Calculations on Al1 Ga3 P3 Sb1 (Amm2) with GFN1-xTB (tight binding) yield an elastic-constant Debye temperature TD of 334.9 K.
Calculations on the francium indium telluride FrInTe2 (P63/mmc) with LDA (remark: without LO-TO splitting) yield an ω_max(Γ) of 161 1/cm.
With optB88-vdW, we obtain for the silver barium bromide AgBa2Br5 (C2/c) a calculated band-gap energy of 2.20 eV.
With r2SCAN, we obtain for the Ta-Nb-Mn compound TaNb2Mn3 (P4/mmm) a density of states within about 0.2 eV of the Fermi energy of 0.286 states/eV per atom.
Calculations on the Ta-W-Mo-Pt compound Ta4WMoPt2 (Amm2) with PBEsol yield a calculated band-gap energy of 0.00 eV.
With rVV10, we obtain for Bi1 Sb1 Se2 Te1 (Cm) a formation energy from the elements of -0.28 eV/atom.
Calculations on Sc6As2PSb3 (C2/m) with PBEsol yield an elastic-constant Debye temperature TD of 352.0 K.
With r2SCAN, we obtain for hcp Co (P63/mmc) (+2% uniaxial strain along [1-100]) a total magnetic moment per atom of 1.75 μB/atom. Experiment gives unstrained Co (hcp, P63/mmc) a saturation moment per atom of 1.7 μB.
Calculations on the thallium gallium fluoride TlGaF4 (P4/mmm) with DD-RSH-CAM yield a calculated band-gap energy of 7.52 eV.
With revTPSS, we obtain for pyrochlore Lu2V2O7 (Fd-3m) (at 12 GPa) a density of states within about 0.4 eV of the Fermi energy of 0.302 states/eV per atom, a spin polarisation near the Fermi level of 99.01 % and a largest local magnetic moment (spin contribution) of 0.971 Bohr magnetons. As measured, Lu2V2O7 (Fd-3m) at ambient pressure has an ordered moment of 0.97 μB (powder, for V, 5 K, SQUID saturation moment per V).
With rSCAN, we obtain for the Mn-Al compound MnAl (Pm-3m) (-1.6% biaxial strain in the (110) plane) a density of states within about 0.2 eV of the Fermi energy of 0.463 states/eV per atom, an avg. Fermi velocity vF of 5.845 10⁵ m/s, a spin polarisation near the Fermi level of -47.61 % and a largest local magnetic moment (spin contribution) of 3.440 Bohr magnetons. Measurements on unstrained MnAl (τ, P4/mmm) find an ordered moment of 1.94 μB (for Mn).
Calculations on the Pt-Ag compound Pt3Ag (I4/mmm) with PET-OMAD-S (machine-learned potential) yield a mean atomic volume of 15.3 Å³/atom. In experiments on Pt3Ag (Pm-3m), the volume is 14.83 Å³/atom (diffraction).
Calculations on MgGeP2 (P-4m2) with HSE03 yield a mean atomic volume of 21.9 Å³/atom.
With LDA, we obtain for Al1 H1 Na1 P1 (P63mc) (at 10 GPa) a calculated direct gap Eg,dir of 2.959 eV.
Calculations on Al5PAsSb3 (R3m) with PBEsol yield a transverse elastic wave velocity in the polycrystal of 2.908 km s⁻¹ and an elastic-constant Debye temperature TD of 325.2 K.
With SCAN+rVV10, we obtain for layered LiCoO2 (R-3m) (+3.6% uniaxial strain along [1-100], other dimensions held) a total energy per atom referenced to zero strain of 12.40 meV/atom and an applied uniaxial stress (σ > 0 for tension) of 14.24 GPa.